Calculated properties

At the PBE level, a (110)-oriented surface of orthorhombic CoGe3Pd2Ti3 in Amm2 (7.1 Å film) shows an average nearest-neighbor distance ⟨dNN⟩ of 2.430 Å, a film thickness measured between the outermost atomic centers of 6.706 Å and a separation of the closest pair of atoms of 2.231 Å. According to r2SCAN+D3(BJ)-ATM, a neutral vacancy on the Al sublattice (V(Al)) (site 2 of 3) in monoclinic Al3Ga2InN6 in Pm (24-atom cell) has a net magnetic moment of the simulation cell (spin only) of 3 Bohr magnetons and a maximum local spin moment of 0.592 Bohr magnetons. According to PBE+D3(BJ), monoclinic HfSSe in P21/m has an atomic volume of 23 Å3/atom. At the revTPSS level, WGe2 in I4/mmm shows a DOS within ~0.4 eV of EF of 0.275 states/eV per atom. At the PBEsol level, a (100)-oriented surface of perovskite O3SnSr in Pnma (5.8 Å film) shows a conduction band minimum below the vacuum level of 3.2 eV. At the WC level, a neutral Te-on-Se antisite (site 1 of 2) in a sheet of Ga6Se3Te2S (36-atom cell) shows a calculated largest gap near EF of 2.124 eV and a calculated E_gap (HOMO-LUMO) of 2.124 eV. According to PBE, orthorhombic In2N5Sc3 in Immm (remark: doubtful) has a me* of 0.47 mₑ. In the lab, Te (P3121) shows a work function of 4.95 eV. According to HSE06, the (10-11) surface of trigonal Te in P3121 (14.8 Å film) has an E_vac − EF of 5.3 eV. At the PBE level, orthorhombic MoO3S6W2 in Cmmm shows a calculated bandgap energy of 0.0 eV. At the PBE level, tetragonal N2TiZr in P4/mmm shows a DOS within ~0.4 eV of EF of 0.424 states/eV per atom. According to PBE+D3(BJ), cubic C4SiSn3 in P-43m has a hole conductivity effective mass (directional harmonic mean) of 0.511 mₑ. At the HSE06@PBE level, a freestanding sheet of beta-O2Te (1 layer) shows an E_vac − E_VBM of 6.7 eV. According to r2SCAN+D3(BJ), monoclinic BiSbSeTe2 in Pm (remark: doubtful: it includes the strain energy of another functional's geometry) has a formation energy from the elements of -0.2 eV atom⁻¹. Measurements on bulk AlN (wurtzite, P63mc) find a band gap of 6.2 eV (298 K). At the PBEsol level, a (10-10)-oriented surface of wurtzite AlN (10.8 Å film) shows a calculated bandgap energy of 2.7 eV. At the PBEsol level, tetragonal BaIn4 in I4/mmm shows a DOS within ~0.2 eV of EF of 0.275 states/eV per atom. According to PBE, a (001)-oriented surface of orthorhombic PdSi (9.1 Å film) (remark: doubtful: it includes the strain energy of another functional's geometry) has a surface energy σ of 1.5 J/m². At the HSE03 level, cubic LiSbZn shows a calculated largest gap near EF of 1.328 eV and a calculated E_gap (HOMO-LUMO) of 1.328 eV. According to optB88-vdW, tetragonal Ir3V in I4/mmm has a DOS within ~0.2 eV of EF of 0.748 states/eV per atom and an average Fermi velocity of 4.222 10⁵ m/s. At the PET-OMAD-S (machine-learned potential) level, a (100)-oriented surface of orthorhombic CuTi in Pnma (5.2 Å film) shows a surface energy σ of 1.9 J/m². According to PBEsol, the (11-20) surface of Cd2Be2S3Te in P3m1 (3.9 Å film) has a conduction band minimum below the vacuum level of 3.1 eV. At the PW91 level, trigonal CN15Si12 in P3 shows a maximum local spin moment of 0.581 Bohr magnetons. In experiments on Nb3Pt (Pm-3n), the volume is 17.13 Å³/atom (diffraction). According to PBE, A15 Nb3Pt in Pm-3n has an atomic volume of 17 Å3/atom. In experiments on O5V2 (Pmmn), the volume is 12.65 Å³/atom (diffraction). According to LDA, alpha-O5V2 (remark: doubtful: it relaxed to a cell whose proportions differ from the given one's by over 8%) has an atomic volume of 12 Å3/atom. Experiment gives undoped ZrO2 (tetragonal, P42/nmc) a band gap of 5.8 eV. According to LDA, a neutral Zr vacancy in ZrO2 in P42/nmc (24-atom cell) has a calculated largest gap near EF of 2.975 eV and a calculated E_gap (HOMO-LUMO) of 0.110 eV. According to vdW-DF-C09, a slab cut parallel to the (110) plane of BC2Sc2 (about 9 Å thick, with Li for the outermost Sc) has a DOS within ~0.2 eV of EF of 0.366 states/eV per atom. According to PBE+D3(BJ), a (11-20)-oriented surface of trigonal As3In4Sb in P3m1 (4.4 Å film) has a conduction band minimum below the vacuum level of 3.4 eV. According to TPSS, Sn at the P position (Sn(P)) in tetragonal Al2AsP in P-4m2 (1 in 8) has a calculated largest gap near EF of 0.716 eV and a calculated E_gap (HOMO-LUMO) of 0.000 eV. At the PBEsol level, B on a lattice site (B(Ge)) (site 2 of 2) in R8 Ge in R-3 (1 in 32) shows a substitution energy of 1.1 eV. According to r2SCAN+D3(BJ), a freestanding sheet of trigonal Se8Sn3Zr in P-3m1 (2 layers) has an E_vac − E_VBM of 6.4 eV. According to EAM (force field), a (0001)-oriented surface of hexagonal AgTi3 in P63/mmc (7.2 Å film) has a surface energy σ of 1.2 J/m². At the PBE+D3(BJ) level, Pb at the Bi position (Pb(Bi)) in hexagonal Al2Bi2Cl8Cu2S3 in P63/m (1 in 4) (remark: doubtful) shows a net magnetic moment of the simulation cell (spin only) of 0.156 Bohr magnetons and a maximum local spin moment of 0.042 Bohr magnetons. According to rigid-ion Morse (force field), monoclinic MgO2Zn in Cm has an atomic volume of 12 Å3/atom.